First-principles data

Pd2Se3 (R-3c, rhombohedral), neutral Pd vacancy (VPd), calculated in a cell of 30 atoms by r²SCAN → electronic DOS in a window of about ±0.4 eV centered on the Fermi energy 0.492 states/eV per atom
PbCdSn2Te4 (Imma, orthorhombic) by GGA-PBEsol → enthalpy of formation -0.29 eV/atom
Ti5MnRh4 (P4/mmm, tetragonal), (101)-oriented surface, 5.8 Å thick by HSE → work function Φ 3.68 eV
ordered HfS1.75Se0.25 (Cm, monoclinic), atomically thin sheet, 2-layer by MS0 → calculated band gap 1.37 eV
Co3C2Se2O10 (C2/m, monoclinic), neutral Co on the Se site (CoSe), supercell size: 34 atoms, reference: pure elements by AM05 (remark: doubtful: it includes the strain energy of another functional's geometry) → formation energy E_f 0.49 eV
Ca6Pd5Ag (Cmmm), neutral Ca-on-Pd antisite (site 3 of 3), 36-atom cell by r²SCAN → average outward movement of the atoms coordinating the defect site 0.231 angstrom, displacement d_max of the most displaced host atom 0.269 angstrom
TiNbMoGa (P4mm, tetragonal), Ga-site Ge (GeGa), substituted fraction x = 1/8 by r²SCAN → lattice parameter along the a axis 3.282 angstrom, c lattice constant 5.991 angstrom, average of the 14 shortest interatomic distances from the doping site 2.957 angstrom, atomic volume change ΔΩ/Ω0 -0.098 %
BaEu3H4Cl4 (I4mm, tetragonal) by LDA+U → largest on-site spin moment 6.750 μB
Ti2Rh (I4/mmm, tetragonal), (001)-oriented surface, 4.8 Å thick by r2SCAN-L → electronic DOS in a window of about ±0.2 eV centered on the Fermi energy 1.625 states/eV per atom
CdZnSe2 (R3m), (11-20) surface, 4.1 Å film by GGA-PBEsol → electron affinity 3.70 eV
AgAu5In2 (C2, monoclinic) by r²SCAN (remark: doubtful) → electronic DOS in a window of about ±0.4 eV centered on the Fermi energy 0.315 states/eV per atom
BaLa2ZnO5 (I4/mcm), Ga substituting for Zn, 1 in 4 by HSE (remark: doubtful: the run may have ended in a false, metastable or unconverged electronic or spin state) → calculated largest eigenvalue gap in the neighborhood of the Fermi level 4.474 eV [experimental value: BaLa2ZnO5 (I4/mcm): optical gap = 4.7 eV (roughly, from a Tauc plot for an indirect gap, at an unstated temperature, by diffuse reflectance, on a powder)]
HfVAl2 (P4/mmm, tetragonal), neutral interstitial C atom (C_i), calculated in a cell of 32 atoms by r²SCAN → displacement d_max of the most displaced host atom 0.168 angstrom
ordered TiS0.5Te1.5 (Pm, monoclinic) by rVV10 → electronic DOS in a window of about ±0.4 eV centered on the Fermi energy 0.535 states/eV per atom
PdSe6Br2 (P-1, triclinic), Br-site S (SBr), substituted fraction x = 1/6 by HSE06+D3(BJ) (remark: doubtful: it includes the strain energy of another functional's geometry) → energy of substitution 1.22 eV
Rb2K2BeAs2 (R-3m, rhombohedral), (11-20)-oriented surface, 8.5 Å thick by GGA-PBEsol → specific surface energy 0.32 J m⁻²
Sc2Ag3Ga2 (Cmmm, orthorhombic) by r2SCAN+D3(BJ)-ATM → electronic DOS in a window of about ±0.2 eV centered on the Fermi energy 0.521 states/eV per atom
YAuO (P4/nmm, tetragonal), (100)-oriented surface, 7.6 Å thick by HISS+SOC → calculated band gap 0.75 eV
RhSn2, slab model of the (101) surface, ca. 11 Å thick, outermost tin exchanged for lead by MS-PBEl → work function Φ 4.01 eV
Sr3RhN3 (P63/m, hexagonal), neutral Rh vacancy (VRh), supercell size: 28 atoms, reference: pure elements by HSE (remark: doubtful: it includes the strain energy of another functional's geometry) → formation energy E_f 4.89 eV
Mg3Ir2CuIn3 (P-62m, hexagonal), (10-10)-oriented surface, 13.2 Å thick by TM → calculated band gap 0.00 eV
MgSc2MoO6 (R3, rhombohedral), Mg-site Sb (SbMg), substituted fraction x = 1/4 by PBEsol+DMFT → largest long-lived d-shell local moment in the paramagnetic state 2.616 μB, maximum instantaneous local moment of a d shell 2.829 μB
ZrTaCoSi2 (I-4m2, tetragonal) by r²SCAN → atomic volume 15.9 Å³ per atom
Co3Cu, slab model of the (11-20) surface, t_film ≈ 7 Å, surface ∥ parent {110}_cubic, outermost Cu → Ag by r²SCAN → electronic DOS in a window of about ±0.2 eV centered on the Fermi energy 0.742 states/eV per atom, near-EF spin polarization -55.93 %, largest on-site spin moment 2.063 μB
YAsS (Pnma, orthorhombic), (010)-oriented surface, 3.8 Å thick by HISS → electron affinity 4.54 eV
BaSrCaLaTe4 (P2/m, monoclinic) by r2SCAN+SOC → atomic volume 36.6 Å³ per atom
rock-salt tin monoselenide (Fm-3m, cubic) by LDA → calculated largest eigenvalue gap in the neighborhood of the Fermi level 0.216 eV, calculated energy gap between occupied and unoccupied states 0.216 eV [experimental value: SnSe (B29, Pnma): band gap = 0.88 eV]
Sc8Pt6SnGe (Fmm2, orthorhombic) by LDA (remark: doubtful: it includes the strain energy of another functional's geometry) → enthalpy of formation -1.08 eV/atom
Ge4RuP4 (P1), S substituting for P (site 4 of 4), 1 in 16 by GGA-PBEsol → calculated largest eigenvalue gap in the neighborhood of the Fermi level 0.888 eV, calculated energy gap between occupied and unoccupied states 0.000 eV
ScInW2O8 (P-3m1) by GGA-PBEsol → lowest photon energy hν with α ≥ 10 μm⁻¹ 4.096 eV, reflectivity at 589 nm 13.92 %, index of refraction n for 589 nm light 2.190, extinction coefficient k at 589 nm 0.000, index of refraction n for 193 nm light 1.842, extinction coefficient k at 193 nm 1.274
TiPdAl (P63/mmc, hexagonal), (10-10)-oriented surface, 7.7 Å thick by r²SCAN → electronic DOS in a window of about ±0.2 eV centered on the Fermi energy 0.927 states/eV per atom
SrPt2Si (P6222, hexagonal) by GGA-PBEsol → atomic volume 19.9 Å³ per atom